DFT results

formula & symmetry & case & method & remark & result & observed \\
\hline
RaAl(BO₃)F₂ & P-62c, no. 190 & - & r2SCAN meta-GGA & - & magnetization M 0.00 μB/atom & - \\
La₃Ga₄Ge₄ & P2/m, no. 10 & - & r2SCAN meta-GGA & - & line resistivity at 8 nm linewidth and 300 K (square cross-section, r2SCAN with any spin-orbit coupling correction) 79.9 uOhm cm; Drude relaxation time at 300 K (r2SCAN, with any spin-orbit correction) 20.2 fs; r2SCAN Ziman electron-phonon resistivity at 77 K, SOC-corrected where applicable 7.44 uOhm cm; r2SCAN plasma frequency 2.45 eV; d ln ρe-ph/dT at T = 300 K (r2SCAN, SOC-corrected where applicable) 0.351 % per K; ratio of worst-direction to best-direction resistivity in r2SCAN, after any SOC correction 3.49 & - \\
Bi₄Te & P-3m1, no. 164 & - & r²SCAN+rVV10 & without scattering by electrons; metallic, and in good metals electrons carry most of the heat; the lattice part leaves out scattering by electrons, so may be too high & BTE-calculated LTC along the a axis at 300 K using r2SCAN 2.10 W m-1 K-1; κ_lat,b (300 K, BTE, r2SCAN) 2.10 W m-1 K-1; κph ∥ c (300 K, BTE, r2SCAN) 0.73 W m-1 K-1; κL (avg., isotopically pure, 300 K, r2SCAN-BTE) 1.64 W m-1 K-1; lattice contribution to the thermal conductivity at 300 K, maximized over direction (Boltzmann equation, r2SCAN functional) 2.10 W m-1 K-1 & - \\
PaMg₂Rh₃ & Cmmm, no. 65 & - & r2SCAN meta-GGA & - & calculated band gap 0.00 eV & - \\
La₁₀Bi₈O₂₇ & P1, no. 1 & - & DD-r²SCANH with spin-orbit coupling & - & DD-r²SCANH direct–fundamental gap difference Eg,dir − Eg 0.00 eV & - \\
hexagonal Pd₂Ge & - & - & r2SCAN meta-GGA & - & E_f -0.52 eV per atom & - \\
wolframite-type scandium tantalate & P2/c, no. 13 & - & MPB, on r²SCAN with the gap of HSE06 & - & shortest wavelength with anomalous dispersion in a waveguide 563 nm & - \\
Rb₂AgScF₆ & Fm-3m, no. 225 & gap: HSE06, wavelength: 193, thickness: 500 & r2SCAN meta-GGA & - & calculated Kane parameter Ep for the transition across the lowest direct bandgap 0.00 eV & - \\
Zr₂ZnN & Cmcm, no. 63 & - & G0W0 from r²SCAN & - & τe at 2 eV (G₀W₀) 6.2 fs; inelastic mean free path of electrons at 2 eV from one-shot GW 2.4 nm; inelastic mean free path of electrons at 5 eV from one-shot GW 0.5 nm; τh at 2 eV (G₀W₀) 4.2 fs; G0W0 hole inelastic mean free path at 2 eV 1.4 nm & - \\
Nd₃SbO₃ & C2/m, no. 12 & - & r²SCAN+rVV10 & - & modulus of elasticity in shear 41 GPa; Young's modulus of elasticity 108 GPa & - \\
2H-tantalum(IV) sulfide & - & wavelength: 800, thickness: 10 & r2SCAN meta-GGA & - & minimum principal-axis plasma energy ħω_p,min 1.21 eV; intermediate-to-maximum principal plasma frequency ratio 1; spectral width of the transparent region above the lowest plasmon frequency 0.73 eV; reflectance at 800 nm 17 %; plasmonic FOM (−Re ε/Im ε) at 800 nm 0.00; perceptual lightness L* 55 & - \\
La₃ZnO & Imma, no. 74 & - & r2SCAN meta-GGA & - & bulk modulus B 66 GPa & - \\
ordered MgSe₀.₅S₀.₅ & P-4m2, no. 115 & - & strained cells' stresses (r²SCAN+rVV10) & - & P-wave modulus M as provided to AMSET 81 GPa & - \\
Ti₇TaN₈ & Fm-3m, no. 225 & - & r2SCAN meta-GGA & - & bulk modulus B 302 GPa & - \\
Y₃AsSe₂ & Immm, no. 71 & - & r2SCAN meta-GGA & - & modulus of elasticity in shear 48 GPa; Young's modulus of elasticity 121 GPa & - \\
GdZn & Pm-3m & - & r2SCAN meta-GGA & - & atomic volume 23.0 Å³ per atom & volume = 23.68 Å³/atom (diffraction) \\
La₂CrO₆ & C2/c, no. 15 & - & HSE06 hybrid DFT & - & lattice thermal conductivity along the most conductive direction at 300 K from the Boltzmann transport equation with HSE06 2.30 W m-1 K-1 & - \\
lithium aluminum telluride & I-42d, no. 122 & temperature: 300, mass of: Li, mass: 63.5 & Boltzmann equation in r²SCAN, with Li's mass set to 63.5 & - & Tr(κph)/3 at T = 300 K from the phonon Boltzmann equation at the r2SCAN level, with one atomic species assigned a different mass 3.74 W m-1 K-1; lattice thermal conductivity along the most conductive direction at 300 K (BTE, r2SCAN, atomic mass of one element changed) 4.16 W m-1 K-1; lattice thermal conductivity along the least conductive direction at 300 K (BTE, r2SCAN, one element's atomic mass modified) 3.53 W m-1 K-1; r2SCAN-BTE phonon thermal conductivity anisotropy factor (highest/lowest direction) at 300 K after changing the atomic mass of one element 1.18; isotopically pure average lattice thermal conductivity at 300 K (r2SCAN, BTE, one element's mass changed) 3.81 W m-1 K-1; mean relative phonon linewidth at 300 K (BTE, r2SCAN, one element's mass changed) 1.22 % & - \\
Gd3InO6 & Ia-3 & - & r²SCAN with the gap of HSE06, with independent particles & - & film extinction coefficient at 193 nm 0.54; 193 nm refractive index (RI) of the film 2.56 & - \\
Hf₂Mo₂C₃ & C2/m, no. 12 & - & the Boltzmann equation for a metal (r²SCAN, scaled by Ziman's formula, with PBEsol's spin-orbit correction) & - & r2SCAN Ziman electron-phonon resistivity at 77 K, SOC-corrected where applicable 3.25 uOhm cm & - \\
cubic cadmium peroxide & - & - & HSEsol & - & atomic volume 12.1 Å³ per atom & - \\
barium zirconium borate & R-3c, no. 167 & - & r²SCAN+rVV10 & - & calculated minimum direct energy gap 4.84 eV & - \\
Sc₃AgGa₂ & P-3m1, no. 164 & (01-11)-oriented surface & r2SCAN meta-GGA & - & surface energy γ 1.37 J/m² & - \\
BaAgGe & P6₃/mmc, no. 194 & - & r2SCAN meta-GGA & - & magnetization M 0.00 μB/atom & - \\